Computed values

## ordered Cs0.5Rb0.5SrI3 (P4/mmm, No. 123), under 1 GPa
GGA-PBEsol results
a-axis lattice constant: 6.211 Å
c: 12.42 Å
crystal density: 4.003 g cm⁻³
average nearest-neighbor distance ⟨dNN⟩: 3.361 Å
shortest Cs–X distance (X in the first shell): 4.392 Å
longest Cs bond length in the first coordination shell: 4.406 Å

## NaLiNb2O6 (R3), -1% uniaxial strain along [0001]
GGA-PBEsol results
a-axis lattice constant: 5.349 Å
c: 13.66 Å
crystal density: 4.588 g cm⁻³
average nearest-neighbor distance ⟨dNN⟩: 1.959 Å
shortest O–X distance (X in the first shell): 1.885 Å
longest O bond length in the first coordination shell: 2.292 Å

## TiZr2TaSe8 (C2/m, No. 12), ε_biax = -0.75% in the (100) plane
PBE+D3(BJ) results
a-axis lattice constant: 24.91 Å
b lattice parameter: 3.570 Å
c: 6.185 Å
crystal density: 6.501 g cm⁻³
average nearest-neighbor distance ⟨dNN⟩: 2.620 Å
shortest Se–X distance (X in the first shell): 2.575 Å

## KFeSn3O8 (Cm, No. 8)
PBE+U results
a-axis lattice constant: 14.89 Å
b lattice parameter: 3.211 Å
c: 10.49 Å
lattice angle β of the conventional cell: 134.3 deg

## ordered Ge0.25Si0.75 (P3m1, No. 156)
GGA-PBE results
a-axis lattice constant: 3.896 Å
c: 19.32 Å
crystal density: 3.077 g cm⁻³
average nearest-neighbor distance ⟨dNN⟩: 2.390 Å
shortest Si–X distance (X in the first shell): 2.380 Å
longest Si bond length in the first coordination shell: 2.432 Å

## h-BN (P63/mmc), -2% uniaxial strain along [1-100]
rev-vdW-DF2 results
a-axis lattice constant: 2.475 Å
c: 6.540 Å
crystal density: 2.346 g cm⁻³
average nearest-neighbor distance ⟨dNN⟩: 1.428 Å
shortest N–X distance (X in the first shell): 1.428 Å
longest N bond length in the first coordination shell: 1.443 Å
measured: unstrained BN (hexagonal, P63/mmc): density = 2.2 g/cm³; unstrained BN (hexagonal, graphite-like, P63/mmc): a = 2.504, c = 6.674 Å

## InAlN2 (R3m), at 8 GPa
GGA-PBEsol results
a-axis lattice constant: 3.250 Å
c: 16.19 Å
crystal density: 5.712 g cm⁻³
average nearest-neighbor distance ⟨dNN⟩: 1.927 Å
average N-site bond length (4 nearest neighbors): 2.006 Å

## ordered W0.25Mo0.75S1.5Se0.5 (Pm, No. 6), ε_[010] = -0.5%, uniaxial
r2SCAN+D3(BJ) results
a-axis lattice constant: 5.548 Å
b lattice parameter: 3.187 Å
c: 12.55 Å
crystal density: 6.152 g cm⁻³
average nearest-neighbor distance ⟨dNN⟩: 2.418 Å
shortest Se–X distance (X in the first shell): 2.518 Å

## pyrite-type CdS2, ε_[111] = +3%, uniaxial
GGA-PBEsol results
a-axis lattice constant: 6.310 Å
crystal density: 4.673 g cm⁻³
average nearest-neighbor distance ⟨dNN⟩: 2.279 Å
shortest Cd–X distance (X in the first shell): 2.674 Å
longest Cd bond length in the first coordination shell: 2.699 Å
average lateral strain: -0.958 %
measured: unstrained CdS2 (Pa-3): a = 6.303 Å (powder)

## ordered Ba0.5Sr0.5TiO3 (Fm-3m, No. 225), ε_[111] = +3%, uniaxial
GGA-PBEsol results
a-axis lattice constant: 7.910 Å
crystal density: 5.598 g cm⁻³
average nearest-neighbor distance ⟨dNN⟩: 2.134 Å
shortest Ba–X distance (X in the first shell): 2.762 Å
longest Ba bond length in the first coordination shell: 2.830 Å
average lateral strain: -0.659 %

## ordered NbAs0.75P0.25 (Cm, No. 8)
r²SCAN results
a-axis lattice constant: 12.18 Å
b lattice parameter: 3.433 Å
c: 6.848 Å
crystal density: 7.582 g cm⁻³
average nearest-neighbor distance ⟨dNN⟩: 2.577 Å

## InGaSb2 (C222)
r²SCAN results
a-axis lattice constant: 3.161 Å
b lattice parameter: 8.023 Å
c: 8.066 Å
crystal density: 6.949 g cm⁻³
average nearest-neighbor distance ⟨dNN⟩: 2.904 Å
minimum pair distance r_min around Ga sites: 2.854 Å